PBEsol gives PdNiGeSi in Pmn21, #31 (biaxially strained by +1.6% in the (001) plane) a longest distance from Ge to its first shell of neighbours of 2.842 Å and a strain normal to the (001) plane of -1.642 %.
PBEsol gives YScIn2N4 in P2/m, #10 a lattice constant a of 5.590 Å, a lattice constant b of 3.328 Å, a lattice constant c of 5.760 Å, a density of 6.922 g/cm³, a mean distance to the nearest neighbour of 2.300 Å and a β of the conventional cell of 110.1 °.
LDA predicts that lithium metagallate in P4/mmm, #123 (under uniaxial strain of +1.6% in the [001] direction) has a lattice constant a of 2.900 Å, a lattice constant c of 3.830 Å, a density of 5.600 g/cm³, a mean distance to the nearest neighbour of 1.915 Å, a shortest distance from Li to its first shell of neighbours of 1.915 Å and a longest distance from Li to its first shell of neighbours of 2.051 Å. Measurements on unstrained LiGaO2 (orthorhombic, Pna21) find a density of 4.175 g/cm³.
r2SCAN+rVV10 gives L12 PdCu3 in Pm-3m a volume of 12.2 Å³/atom. Experimentally, it has a volume of 12.56 Å³/atom (diffraction).
r2SCAN gives SnGe2Se3 in P-3m1 a volume of 23.8 Å³/atom.
r2SCAN gives AgInSTe in I212121, #24 (under uniaxial strain of -2.25% in the [010] direction) a calculated band gap of 0.61 eV.
PBE gives In6P5As in C222, #21 ((001) plane strained biaxially by -2.4%, remaining dimensions unchanged) a mean distance to the nearest neighbour of 2.547 Å, a shortest distance from In to its first shell of neighbours of 2.540 Å and a longest distance from In to its first shell of neighbours of 2.609 Å.
PBE predicts that ScAlO3 perovskite in Pnma (+2.4% biaxial strain in the (001) plane) has a calculated smallest direct gap of 4.670 eV.
HSE06 gives InAl2As3 in I-4m2, #119 (same cell size and shape as InAl2Sb3) a calculated smallest direct gap of 0.170 eV.
PBEsol gives Ba2TiSnO6 in Fm-3m, #225 a static permittivity of 30.9.
PBE gives Mn6AlBSb in P-6, #174 (collinear AFM, moments changing sign from one (0001) plane to the next) a density of states within about 0.2 eV of the Fermi level of 0.763 states/eV per atom, a spin polarisation near the Fermi level of 81.11 %, a largest spin moment on one atom of 2.840 μB and an energy relative to the ferromagnetic start of -0.40 meV per Mn atom.
vdW-DF-cx gives Li3Hg in Pm-3m, #221 a volume of 17.7 Å³/atom. Experimentally, Li3Hg (Fm-3m) has a volume of 17.65 Å³/atom (diffraction).
LDA predicts that Ag2ClI in R-3m (remark: doubtful: the gap is so narrow that the bands may be inverted) has a hole mass (harmonic mean over directions) of 0.371 m_e.
GW (G0W0@PBE) gives cubic indium monophosphide in F-43m, #216 a calculated smallest direct gap of 1.195 eV. In the lab, it shows a band gap of 1.3 eV (sphalerite).
PBEsol predicts that HfZr3Se8 in R-3m has a volume of 21.2 Å³/atom.
PBEsol predicts that C11b Cr2Al in I4/mmm, #139 has a density of 5.939 g/cm³, a mean distance to the nearest neighbour of 2.434 Å, a lattice constant a of 2.923 Å, a lattice constant c of 8.575 Å and a mean distance from the Al site to its 14 nearest neighbours of 2.709 Å. Experimentally, Cr2Al (I4/mmm) has a density of 5.633 g/cm³ (X-ray) and a = 3, c = 8.65 Å (tetragonal MoSi2 type, 298 K, powder neutron diffraction).